## h-Al2Ti
PBEsol results
average volume per atom: 15.6 Å^3/atom
measured: volume = 16.09 Å³/atom (diffraction)

## Ni2PtMn (I-4m2, tetragonal)
HSE06 results
average volume per atom: 13.6 Å^3/atom